Simulation summary

CoFe in P4/mmm, #123 / PBEsol / cell volume per atom 10.8 A^3/atom [measured: CoFe (Pm-3m): volume = 11.66 Å³/atom (diffraction)]
KLaRuO$_4$ in I4mm, #107 / PBE / cell volume per atom 13.9 A^3/atom
GaAlAsSb in P3m1, #156, (0001) in-plane biaxial strain of -1.6% / PBE / cell volume per atom 26.0 A^3/atom
HfZr$_3$Se$_8$ in C2/m, #12, -1.2% axial strain in the [100] direction / PET-OMat-S (machine-learned potential) / cell volume per atom 26.2 A^3/atom
In2Ga3As5 in R3m / PBE / cell volume per atom 26.1 A^3/atom
niobium arsenide in Fm$\bar{3}$m, #225 / LDA / cell volume per atom 17.4 A^3/atom [measured: NbAs (I41md): volume = 17.39 Å³/atom (diffraction)]
GeSi$_2$N$_4$ in P2$_1$/m, #11, (001) in-plane biaxial strain of -0.8% / PET-OMAD-S+D3(BJ) (machine-learned potential) / cell volume per atom 10.8 A^3/atom
Pb$_2$SnTiO$_6$ in Fm$\bar{3}$m, #225, (001) in-plane biaxial strain of -2.25% / r²SCAN+SOC / cell volume per atom 12.5 A^3/atom